DFT results

PET-OMAD-S+D3(BJ) (machine-learned potential) run on HfGeSeTe₃ [#36], external pressure of 2 GPa finished: cell volume per atom = 24.3 Å³ per atom
DFT-HSE06 run on CsKLaBiSe₄ [#10] finished: heat of formation = -1.41 eV per atom
HSE06@PBE run on Ge3TeSeS4, sheet, on the lattice of Sn3TeSeS4 (remark: doubtful) finished: VBM depth below vacuum = 6.56 eV
DFT-PBEsol run on Mg₃TeSe₂ [#71] finished: lowest optical-branch frequency at the BZ center (negative for an imaginary mode) = 71.69 1/cm, E_onset (α = 10 μm⁻¹) = 3.087 eV, optical reflectance for 589 nm light = 27.37 %, optical constant n at 589 nm = 3.194, extinction coefficient κ (λ = 589 nm) = 0.038, optical constant n at 193 nm = 2.018
DFT-r2SCAN run on PbGeS₂ [#123] finished: stiffness matrix element C44 = 24.91 GPa, isotropic Poisson ratio (VRH) = 0.245, longitudinal wave velocity of the polycrystalline aggregate = 4.315 km/s, transverse elastic wave velocity in the polycrystal = 2.507 km/s, elastic-constant Debye temperature TD = 288.9 K
DFT-HSE06 run on MgZn₃Se₄ [#12], fixed MgCd₃Se₄ cell finished: calculated minimum direct energy gap = 1.807 eV
DFT-PBEsol run on Ti₂AlN MAX phase, (11-20) plane strained biaxially by -1.5% finished: DOS within ~0.2 eV of EF = 0.451 states/eV per atom, strain-induced change in total energy = 7.309 meV atom⁻¹, avg. in-plane stress (+ = tension) = -5.769 GPa
PBEsol+DMFT run on HfZr2PdNi3As4 [Pm] finished: calculated energy band gap = 0.00 eV
v2-sregTM run on Zr₃C₂ [#127], fixed Zr₃B₂ cell finished: DOS within ~0.2 eV of EF = 0.726 states/eV per atom
DFT-r2SCAN run on wurtzite SiGe [#186] finished: bulk modulus B = 84 GPa
HSE06+D3 run on CO₂ phase III, uniaxial strain ε = +1.2% along [100] finished: cell volume per atom = 15.3 Å³ per atom [observed: unstrained CO2 (Pa-3): volume 14.82 Å³/atom (150 K, diffraction)]
DFT-HSE06 run on La₃Ni₂N₆ [#139] (remark: not the ground state; doubtful) finished: cell volume per atom = 14.0 Å³ per atom
DFT-r2SCAN run on oP10-FeB₄, +3% axial strain along [010] at fixed cross-section finished: average nearest-neighbor distance ⟨dNN⟩ = 1.784 Å, shortest Fe–neighbor distance in the first coordination shell = 2.014 Å, d_max from Fe to its first coordination shell = 2.231 Å
AK13 run on InYAl₂N₄ [#156], (0001) plane strained biaxially by -1.5% finished: average ε∞ = 5.253, n_avg (long-wavelength limit, mean over directions) = 2.292
DFT-r2SCAN run on VRh₈ [#139], external pressure of 3 GPa finished: cell volume per atom = 13.5 Å³ per atom
DFT-r2SCAN run on Cs₂FeBrF₆ [#139], uniaxial strain ε = -2.4% along [110] finished: cell volume per atom = 19.6 Å³ per atom
DFT-HSE06 run on TaRuCuPt [#47] finished: DOS within ~0.2 eV of EF = 0.129 states/eV per atom
DFT (LDA) run on Sb₃AsN₁₂ [#160] (remark: doubtful: it includes the strain energy of another functional's geometry) finished: heat of formation = 0.80 eV per atom
PBEsol+DMFT run on TiNb₃S₄Se₄ [#156], external pressure of 3 GPa finished: largest paramagnetic-state d-shell local moment at long times = 0.263 Bohr magnetons, maximum instantaneous local moment of a d shell = 1.702 Bohr magnetons, mass enhancement m*/m = 1.168
DFT-r2SCAN run on RbF [R3m] finished: cell volume per atom = 22.3 Å³ per atom [observed: RbF (Fm-3m): volume 22.43 Å³/atom (diffraction)]
PBE0 run on Ag2CdSiSe4 [I-42m] finished: cell volume per atom = 25.8 Å³ per atom
evGW@r²SCAN run on MgZnSe2 [R3m] finished: calculated energy band gap = 3.49 eV
DFT-PBEsol run on Mn₅SeTe₄ [#119] (remark: not the ground state; without LO-TO splitting) finished: ω_max(Γ) = 213 1/cm
DFT-r2SCAN run on CoNiCu [#156] finished: mass density = 9.141 g/cm³, average nearest-neighbor distance ⟨dNN⟩ = 2.463 Å, cell length a = 2.478 Å, c = 6.188 Å, shortest interatomic distance involving Ni = 2.456 Å
DFT-HSE06 run on NiP₂ [#205], fixed PtP₂ cell finished: calculated energy band gap = 0.00 eV [observed: unstrained NiP2 (C2/c): optical gap 0.73 eV (300 K, direct)]
PET-OMat-S (machine-learned potential) run on Y₂ScInN₄ [#5] finished: heat of formation = -1.28 eV per atom
DFT-HSE06 run on Sn₂GeSi₅ [#44] finished: calculated energy band gap = 0.47 eV
PET-OMAD-S (machine-learned potential) run on In4P3Bi [I-42m] finished: cell volume per atom = 28.0 Å³ per atom
DFT-r2SCAN run on SnMnCrO₆ [#149] finished: mass density = 5.835 g/cm³, average nearest-neighbor distance ⟨dNN⟩ = 1.909 Å, cell length a = 4.889 Å, c = 4.421 Å, average Sn-site bond length (6 nearest neighbors) = 2.083 Å
DFT (LDA) run on Ca₃Sc₃Sn₂TaO₁₄ [#150] (remark: doubtful: it includes the strain energy of another functional's geometry) finished: heat of formation = -3.12 eV per atom
DFT-PBEsol run on Mg2Cd5S7 [R3m] finished: orientationally averaged effective hole mass (harmonic average) = 0.445 m0
DFT-HSE06 run on Fe₂CoB₂ [#127] finished: calculated energy band gap = 0.00 eV